orthorhombic AuLa3Si3 [Imm2]
functional: r2SCAN
hydrostatic bulk modulus: 75.7 GPa

orthorhombic AgN7P4 [Pmn2_1]
functional: r2SCAN
hydrostatic bulk modulus: 113 GPa

tetragonal BeTe4Zn3 [I-42m]
functional: r2SCAN+rVV10
hydrostatic bulk modulus: 54.4 GPa

tetragonal In4La5Zn [P4/mmm]
functional: r2SCAN
hydrostatic bulk modulus: 49.6 GPa

orthorhombic CoTa4Te4 [Pbam]
functional: r2SCAN+rVV10
hydrostatic bulk modulus: 22.4 GPa

tetragonal Ga2NiPt9 [P4/mmm]
functional: r2SCAN
hydrostatic bulk modulus: 232 GPa

LaAl12O19 [P63mc]
functional: r2SCAN
hydrostatic bulk modulus: 205 GPa

orthorhombic BaSe3Zr [Pnma]
functional: r2SCAN+rVV10
hydrostatic bulk modulus: 49.6 GPa

orthorhombic CuS3SnY [Cmcm]
functional: r2SCAN
hydrostatic bulk modulus: 59.3 GPa

CaBe(PO4)F [P21/c]
functional: r2SCAN
hydrostatic bulk modulus: 92.0 GPa

monoclinic Ag2Mo2O11Se2 [C2/c]
functional: r2SCAN
hydrostatic bulk modulus: 47.1 GPa

rhombohedral Cu3Te3Y [R-3]
functional: r2SCAN
hydrostatic bulk modulus: 51.0 GPa

monoclinic C4H8ErNO8 [P2_1]
functional: r2SCAN+rVV10
hydrostatic bulk modulus: 35.8 GPa

monoclinic BiO4Te [Cc]
functional: r2SCAN
hydrostatic bulk modulus: 78.3 GPa

tetragonal Mg4Pt5Ti [P4/mmm]
functional: r2SCAN
hydrostatic bulk modulus: 143 GPa

Ba3Y2O5F2 [I4/mmm]
functional: r2SCAN
hydrostatic bulk modulus: 92.0 GPa

Sr2S [P4/nmm]
functional: r2SCAN+rVV10
hydrostatic bulk modulus: 27.8 GPa

cubic B6Ni21Ti2 [Fm-3m]
functional: r2SCAN
hydrostatic bulk modulus: 248 GPa

Sc3CSe [Cmcm]
functional: r2SCAN
hydrostatic bulk modulus: 95.8 GPa

cubic Ba4Nb3O12Zn [Im-3m]
functional: r2SCAN
hydrostatic bulk modulus: 158 GPa

AlTeS3 [P21/c]
functional: r2SCAN+rVV10
hydrostatic bulk modulus: 21.7 GPa

Ca2Sc4Sb3O2 [I4/mmm]
functional: r2SCAN
hydrostatic bulk modulus: 73.6 GPa

cubic GeMg8Sn3 [Pm-3m]
functional: r2SCAN
hydrostatic bulk modulus: 48.1 GPa

triclinic O7V2Zn2 [P-1]
functional: r2SCAN
hydrostatic bulk modulus: 95.7 GPa
observed: O7V2Zn2 (C2/c): bulk modulus = 58 GPa (powder, synchrotron XRD under pressure)